{"compound": "zinc oxide (ZnO)", "method": "PET-MAD-S 1.6 (machine-learned potential)", "volume [Å³/atom]": 12, "experiment": "volume 11.90 Å³/atom (293 K, diffraction)"}
{"compound": "CrCo2", "space_group": "Cmcm", "system": "-1% biaxial strain in the (001) plane", "method": "PET-OMat-S (machine-learned potential)", "volume [Å³/atom]": 10}
{"compound": "Ti3SiB", "space_group": "Cmcm", "method": "PBEsol", "volume [Å³/atom]": 14}
{"compound": "Cu4Cl2IBr", "space_group": "I-4", "method": "HSE06", "volume [Å³/atom]": 23}
{"compound": "Ta4CrMn3", "space_group": "P4/mmm", "method": "PET-OMat-S (machine-learned potential)", "volume [Å³/atom]": 14}
{"compound": "cubic perovskite barium titanate", "system": "under 16 GPa", "method": "PBEsol", "volume [Å³/atom]": 12, "experiment": "BaTiO3 (Pm-3m) at ambient pressure: volume 13.14 Å³/atom (298 K, diffraction)"}
{"compound": "Ag3PTe4", "space_group": "P-43m", "method": "MACE-MPA-0 (machine-learned potential)", "volume [Å³/atom]": 31}
{"compound": "Na5CuAs2", "space_group": "R-3m", "method": "MACE-MPA-0 (machine-learned potential)", "volume [Å³/atom]": 23}
{"compound": "Ti2Co3NiAl10", "space_group": "Amm2", "system": "under uniaxial strain of +1.6% in the [010] direction", "method": "MACE-MPA-0 (machine-learned potential)", "volume [Å³/atom]": 14}
{"compound": "Mo3S4", "space_group": "R-3", "system": "-1.5% uniaxial strain along [1-100]", "method": "non-SCC DFTB+LJ (tight binding)", "volume [Å³/atom]": 21, "experiment": "unstrained Mo3S4 (R-3): volume 18.99 Å³/atom (diffraction)"}
{"compound": "HfMn2Ni9", "space_group": "P4/mmm", "method": "PBEsol", "volume [Å³/atom]": 11}
{"compound": "YTaN2O", "space_group": "Ima2", "method": "MACE-MPA-0 (machine-learned potential)", "volume [Å³/atom]": 13}
{"compound": "Ba2SrTlO", "space_group": "P4/mmm", "method": "r2SCAN", "volume [Å³/atom]": 32}
{"compound": "V4AgAuS8", "space_group": "Cm", "method": "SevenNet-0 (machine-learned potential)", "volume [Å³/atom]": 19}
{"compound": "SrCo2GeP", "space_group": "Fmm2", "system": "Fmm2 ordered phase", "method": "PBEsol", "volume [Å³/atom]": 16}
{"compound": "CuZn7", "space_group": "Fm-3m", "method": "r2SCAN", "volume [Å³/atom]": 14}